Calculated properties

Ti2Nb3Ge3 in P3, interstitial He / LDA / E_bind (single He interstitial): -1.25 eV / relaxation volume of one He interstitial: 3.1 Å3 / M_tot(host cell + one He atom) − M_tot(host cell): 0.00 Bohr magnetons
tetragonal LaCu2P2 in I4/mmm / GGA-PBEsol / formation energy: -0.80 eV atom⁻¹
monoclinic Li4CaCdO4 in P2/m / DD-r2SCANH with spin-orbit coupling / calculated bandgap: 5.96 eV
trigonal Pd3P2S8 (palladium thiophosphate) in P-3m1 / r2SCAN+rVV10 / magnetic moment: 0.00 μB per atom
orthorhombic CuAlTeSe in I212121 / HSE06+D3 / calculated direct band gap: 1.92 eV / ρ: 5.23 g/cm³ / ΔE vs. competing phases: 26 meV per atom
layered perovskite NaYTiO4 in Pbcm / r²SCAN / energy of the self-trapped electron level below the conduction band edge: 0.93 eV / self-trapping energy EST for electrons: 0.23 eV / depth of the self-trapped electron level on Ti: 0.93 eV
PbThBr6 in P-6 / r2SCAN+rVV10 / volume per atom: 30.7 A^3/atom
IrSeI in F-43m / HSE06+D3 / calculated direct band gap: 2.06 eV / ρ: 8.66 g/cm³ / ΔE vs. competing phases: 70 meV per atom
SrMg2Sb2 in P-3m1, interstitial H / r2SCAN, against HSE06's band edges / donor energy level below the bottom of the conduction band: 0.74 eV / interstitial hydrogen acceptor energy EA − EV: 0.77 eV / ionization energy of the deepest defect level, measured from the nearer band edge: 0.74 eV
rhombohedral Nd4HfTi3O14 in R-3m / r²SCAN / B0: 194 GPa
YAgTe2 in P3m1 / r²SCAN / formation energy: -1.08 eV atom⁻¹
Er2Ru2Sn in Cmmm / r²SCAN (remark: 4f moments left out; the magnetic order is undecided) / maximum local magnetic moment: 0.33 Bohr magnetons / saturation magnetization: 0.00 T / magnitude of the spin polarization at the Fermi level: 0.0 % / energy advantage of parallel spin alignment over the best alternative arrangement: -3 meV per magnetic atom
tetragonal KLaF4 (potassium lanthanum fluoride) in I41/amd / r²SCAN / calculated direct band gap: 7.25 eV
BaNi12B6 in R-3m, (21-31) surface, no spin / r²SCAN / surface formation energy: 2.18 J/m^2
(3 1 0)-oriented B2 YMg surface / r²SCAN / surface formation energy: 1.11 J/m^2
orthorhombic SmPd2Au3 in Imm2 / LDA (remark: 4f moments left out) / magnetic moment: 0.00 μB per atom
tetragonal ZrAgHg2 in P4/mmm / GGA-PBE / volume per atom: 21.2 A^3/atom
orthorhombic LuTeBr in Pmmn / r2SCAN+D4 / volume per atom: 33.5 A^3/atom
hexagonal BaSnGe3O9 in P-6c2 / r²SCAN / volume per atom: 15.3 A^3/atom; vs observed: volume 15.04 Å³/atom (diffraction)
tetragonal Ca5Pd2Tl in I4/mcm / r²SCAN / magnetic moment: 0.00 μB per atom
stetindite (cerium(IV) silicate) / r²SCAN / ρ: 5.06 g/cm³ / ΔE vs. competing phases: 22 meV per atom / E_coh per atom: 6.68 eV atom⁻¹
orthorhombic ScSiTe in Cmcm / GGA-PBE / volume per atom: 25.9 A^3/atom
Cu(0.23% Zr) alloy with 30 nm grains separated by Σ5(100) twist boundaries / PBE segregation energy in McLean's isotherm / solute remaining in the grains: 0.000 at%
trigonal Pt3Au2 in P-3m1 / r²SCAN / formation energy: 0.03 eV atom⁻¹
(0001)-oriented hexagonal Ta5Ga3 surface in P63/mcm / r²SCAN / surface formation energy: 2.21 J/m^2
high-temperature monoclinic bismuth(III) phosphate / r2SCAN+rVV10 / volume per atom: 13.3 A^3/atom; vs observed: volume 13.44 Å³/atom (diffraction)
GaIn3As2P2 with −1.2% applied strain / GGA-PBEsol / energy of formation from the binary constituents: 31.2 meV per atom
cubic Li2RuGe in F-43m / r²SCAN / ρ: 6.07 g/cm³ / ΔE vs. competing phases: 56 meV per atom / E_coh per atom: 3.60 eV atom⁻¹ / electronic density of states at the Fermi level N(EF): 0.38 per eV per atom
CsCl-type iron monosilicide / r²SCAN / calculated bandgap: 0.00 eV; vs observed: FeSi (cubic, P213): band gap 0.06 eV (approximate, below 100 K; gap closes at higher temperature)
trigonal Pt3Ga2Si4 in P-3m1 / r²SCAN / calculated bandgap: 0.00 eV
As-doped ZnTe (10^17 cm⁻³) grown at 1000 °C with an anion share of 0.95 / r2SCAN / log₁₀ of the hole density in cm⁻³: 19.38 / acceptor depth: 0.0447 eV / log10 of the solid solubility limit in atoms/cm³: 19.20 / supersaturation of the dopant: -0.575 eV
MgZnO2 in R-3m / r²SCAN / ρ: 5.32 g/cm³ / ΔE vs. competing phases: 50 meV per atom / E_coh per atom: 4.47 eV atom⁻¹